optPBE-vdW predicts that Cs2LiFeCl6 (Fm-3m) (remark: not the ground state) has a magnetic moment of 0.50 μB per atom.

DFT (r2SCAN) gives Pt₄Sr₃BaTe₄ (C2/m, No. 12) a formation energy of -1.25 eV per atom.

HISS gives NiCo2HfO6 (R3) (+0.8% biaxial strain in the (0001) plane) a hole mass (harmonic mean over directions) of 5.732 m_e and a largest spin moment on one atom of 1.748 μB.

hybrid DFT (HSE06) predicts that MnMg₃O₄ (Pmmm, No. 47) (+0.8% (010) biaxial strain) has a magnetic moment of 0.00 μB per atom.

hybrid DFT (HSE06) gives HfLu₂SrO₆ (R3̄, No. 148) an electron effective mass of 0.44 electron masses.

DFT (LDA) gives In2BiSb (P-4m2) an elastic constant C44 of 22.93 GPa, a Poisson's ratio (Hill average) of 0.317, a longitudinal speed of sound in a polycrystal of 3.200 km/s, a transverse speed of sound in a polycrystal of 1.655 km/s and an elastic Debye temperature of 167.7 K.

PET-OMat-S (machine-learned potential) gives Cr₃Sr₂O₅ (Cmmm, No. 65) a volume of 14.6 Å³ per atom.

DFT (r2SCAN) gives CdIr₇ (Fm3̄m, No. 225) (remark: doubtful) a density of states within about 0.2 eV of the Fermi level of 0.722 states/eV per atom.

DFT (r2SCAN) gives cubic ZrO₂ (Fm3̄m, No. 225) a lowest optical phonon at the zone centre (negative if imaginary) of 244.4 cm⁻¹.

DFT (LDA) predicts that IrSbTe (P2₁/c, No. 14) has a density of states within about 0.4 eV of the Fermi level of 0.104 states/eV per atom.

DFT (r2SCAN) gives MnAgNaTe₂ (Cm, No. 8) (under 0.5 GPa pressure) a volume of 27.1 Å³ per atom.

SCAN predicts that BiCa₃ClBr₂ (P4/mmm, No. 123) has an electron effective mass of 0.40 electron masses.

DFT (r2SCAN) predicts that Hg6SSe2Te3 (Pmm2) has a volume of 31.8 Å³ per atom.

hybrid DFT (HSE06) gives Au₂La₃ (P4/mbm, No. 127) (remark: without LO-TO splitting) a highest zone-center phonon of 109 cm⁻¹.

DFT (LDA) gives cubic FeSrO₃ (ferromagnetic alignment) a magnetic moment of 0.66 μB per atom. Experiment gives FeSrO3 (Pm-3m) a saturation moment per atom of 0.7 μB (in a saturating field, 4 K, pulsed-field magnetization along [111]).

DFT (PBEsol) gives CuNi₅ (P4/mmm, No. 123) a density of states within about 0.2 eV of the Fermi level of 1.512 states/eV per atom, a spin polarisation near the Fermi level of -74.06 % and a largest spin moment on one atom of 0.630 μB.

PBEsol+D3(BJ) gives CuSrSF (P4/nmm, No. 129) a volume of 15.7 Å³ per atom. When CuSrSF (P4/nmm) is measured, the volume is 16.94 Å³/atom (diffraction).

DFT (r2SCAN) predicts that MoV₂Se₄Te₂ (P3m1, No. 156) (remark: doubtful: it includes the strain energy of another functional's geometry) has a formation energy of -0.64 eV per atom.

vdW-DF2 predicts that V₂Nb₂C₃N (R3̄m, No. 166) has a formation energy of -0.58 eV per atom.

DFT (LDA) predicts that AlInB₂N₄ (P3m1, No. 156) has a transverse speed of sound in a polycrystal of 4.255 km/s and an elastic Debye temperature of 683.2 K.

PET-OMat-S (machine-learned potential) gives RuFe₂B₃ (R32, No. 155) a formation energy of -0.19 eV per atom.

LAK gives Ni₇V₂ (C2/m, No. 12) a computed band gap of 0.00 eV.

hybrid DFT (HSE06) predicts that LaRuAuGa2 (P4/nmm) has a formation energy of -0.59 eV per atom.

DFT (r2SCAN) gives Co₃PtGe₂ (P6̄m2, No. 187) a density of states within about 0.2 eV of the Fermi level of 0.717 states/eV per atom, a spin polarisation near the Fermi level of -52.26 % and a largest spin moment on one atom of 1.608 μB.